formula	symmetry	theory	elastic modulus C$_{33}$ [GPa]	elastic modulus C$_{44}$ [GPa]	elastic modulus C$_{66}$ [GPa]	lab value
Cs$_{2}$W$_{3}$O$_{9}$(TeO$_{3}$)	P6$_{3}$	revPBE+D3	42.4	20.1	41.9	-
alpha-AgGaO$_{2}$	R$\bar{3}$m	vdW-DF-cx	429	13.3	77.7	-
quartz-type GaAsO$_{4}$	-	B3LYP	81.8	31.3	19.0	C33 103.5 GPa (single crystal, Brillouin spectroscopy), C44 30.7 GPa (single crystal, Brillouin spectroscopy), C66 19.2 GPa (experiment quoted from Cambon et al.)
rocksalt PbTe	Fm$\bar{3}$m	HSE06+D3	142	15.9	15.9	C44 13.43 GPa (single crystal, 303.2 K)
layered perovskite Sr2RuO4	I4/mmm	vdW-DF3-opt2	248	63.5	61.2	C33 257.2 GPa (tetragonal layered perovskite, single crystal, 4 K, resonant ultrasound spectroscopy), C44 69.5 GPa (tetragonal layered perovskite, single crystal, 4 K, resonant ultrasound spectroscopy), C66 65.5 GPa (tetragonal layered perovskite, single crystal, 4 K, resonant ultrasound spectroscopy)
hemimorphite (Zn$_{4}$Si$_{2}$O$_{7}$(OH)$_{2}$·H$_{2}$O)	-	BEEF-vdW	117	16.7	23.0	-
Ti2GaN	P63/mmc	revPBE+D3	324	143	125	-
Eu3Fe5O12	Ia-3d	HSEsol	284	77.0	77.0	C44 76.2 GPa (garnet, single crystal, 300 K)
monoclinic InTaO$_{4}$	-	r2SCAN0	340	86.0	83.2	-
ZrMo$_{2}$ Laves phase	-	optB86b-vdW	265	64.6	64.6	-
calcite-type MnCO₃	-	optB88-vdW	122	40.8	59.8	C33 133 GPa (Brillouin scattering), C44 44.5 GPa (Brillouin scattering), C66 66 GPa (Brillouin scattering)
spinel CdCr$_{2}$Se$_{4}$	-	PBE0	100	39.1	39.1	-